Simulation summary

- rhombohedral HfTa2NbC4 [R3m, rhombohedral], (11-20) facet, thickness t = 7.9 Å: DFT (LDA) density of states N(E) averaged over approximately EF ± 0.2 eV 0.357 states/eV per atom
- cubic Hf6Ga2N [Fm-3m, cubic]: SCAN density of states N(E) averaged over approximately EF ± 0.4 eV 0.708 states/eV per atom
- cubic CdO [Pm-3n, cubic], (111) facet, thickness t = 3.6 Å: DFT-PBEsol electron affinity (EA) 4.29 eV
- orthorhombic NaLiC2N2 [Pmc21, orthorhombic]: DFT-PBEsol crystal density 1.062 g/cm³, mean nearest-neighbour (NN) spacing 1.532 Å, a-axis length 3.857 Å, length of lattice vector b 7.525 Å, unit-cell parameter c 8.835 Å, average bond length from Li to its 4 closest atoms 2.138 Å
- tetragonal Zr3Fe2Au [P4/mmm, tetragonal]: EAM (force field) lowest zone-center optical phonon frequency (negative if imaginary) 65.14 cm⁻¹
- cubic PdNiZnIn [F-43m, cubic]: MACE-MPA-0 (machine-learned potential) arithmetic mean of the Voigt and Reuss shear moduli 20.87 GPa, Young's modulus E in the Hill approximation 59.34 GPa, elastic tensor component C11 130.8 GPa, elastic tensor component C12 123.6 GPa, elastic tensor component C44 53.58 GPa, Poisson's ratio (Hill) 0.421
- monoclinic SrPb2C3O9 [C2, monoclinic]: DFT-PBEsol directionally averaged hole effective mass (harmonic mean) 2.376 m_0
- tetragonal CaMg2Cu4 [I4/mmm, tetragonal], (100) facet, thickness t = 6.6 Å: DFT-PBEsol vacuum work function 4.16 eV
- monoclinic AuGaS2 [Cc, monoclinic], (010) facet, thickness t = 8.4 Å: DFT-PBEsol IP 5.57 eV
- trigonal Mg2Al2S2Se3 [P-3m1, trigonal]: HSE06+D3 a-axis length 3.803 Å, unit-cell parameter c 15.79 Å, crystal density 3.390 g/cm³, mean nearest-neighbour (NN) spacing 2.371 Å, mean spacing of neighbouring layers 15.79 Å
- K2NiF4-type Ca2GeO4: DFT-HSE06 volume 11.7 A^3/atom [experimental value: Ca2GeO4 (Pnma): volume = 14.46 Å³/atom (295 K, diffraction)]
- tetragonal Ni2CuIn [I4/mmm, tetragonal], (100) facet, thickness t = 5.8 Å: DFT-r2SCAN density of states N(E) averaged over approximately EF ± 0.2 eV 0.507 states/eV per atom
- rhombohedral In3Ga4P7 [R3m, rhombohedral], Sn-on-Ga substitution (site 4 of 4), 1/12 substitution: DFT-r2SCAN a-axis length 4.026 Å, unit-cell parameter c 68.69 Å, volume change per atom 1.733 %
- orthorhombic Ca2CuO3 [Immm, orthorhombic]: r2SCAN+SOC density of states N(E) averaged over approximately EF ± 0.4 eV 0.125 states/eV per atom
- trigonal MgHgBeS3 [P3m1, trigonal]: DFT-r2SCAN a-axis length 3.868 Å, unit-cell parameter c 9.661 Å, crystal density 4.379 g/cm³, mean nearest-neighbour (NN) spacing 2.289 Å, closest atom–atom distance 2.055 Å
- monoclinic V2WMoSi8 [P2/m, monoclinic], Sn-on-Si substitution (next to 1 Mo, 5 Si, 2 V and 2 W), 1/16 substitution: DFT-r2SCAN ΔE_sub 2.10 eV